DFT results

HSE06+D3 predicts that cubic YbTe (Fm$\bar{3}$m) has a unit cell dimension a of 6.242 Å. Measurements on YbTe (Fm-3m) find a = 6.353 Å (NaCl type).
PBEsol predicts that chalcopyrite ZnSnAs$_{2}$ has a unit cell dimension a of 5.841 Å and a c of 11.743 Å. In the lab, it shows a = 5.852 Å.
r²SCAN0 gives Sr4V2O4(Se2O5)(SeO3)4 (Fdd2) a unit cell dimension a of 12.082 Å, a b of 25.309 Å and a c of 12.829 Å. When it is measured, a = 12.158, b = 25.161 Å (single crystal, 296 K, single-crystal X-ray diffraction, on the paper's own axes).
B3LYP gives triclinic NbI$_{5}$ (P$\bar{1}$) (remark: it relaxed far from the starting structure) a unit cell dimension a of 11.781 Å, a b of 12.649 Å, a c of 14.912 Å, a unit-cell parameter α of 113.04 °, an angle between the a and c axes of 90.18 ° and a unit-cell parameter γ of 117.05 °. Measurements on it find a = 7.591, b = 10.322, c = 6.977 Å (X-ray diffraction, on the paper's own axes).
PBEsol predicts that hexagonal YGa$_{2}$ (P6/mmm) has a unit cell dimension a of 4.166 Å and a c of 4.028 Å. When YGa2 (P6/mmm) is measured, a = 4.197, c = 4.094 Å (polycrystal, powder X-ray diffraction).
r2SCAN predicts that K2PdSe10 (Pbam) has a unit cell dimension a of 8.482 Å, a b of 16.718 Å and a c of 11.178 Å.
AM05 predicts that hcp Lu has a unit cell dimension a of 3.459 Å and a c of 5.380 Å. In experiments on Lu (P63/mmc), a = 3.516 Å.
optB88-vdW gives LaCuOS (P4/nmm) a unit cell dimension a of 3.996 Å and a c of 8.513 Å. Experiment gives LaCuOS (P4/nmm) a = 3.996, c = 8.517 Å (powder, X-ray diffraction).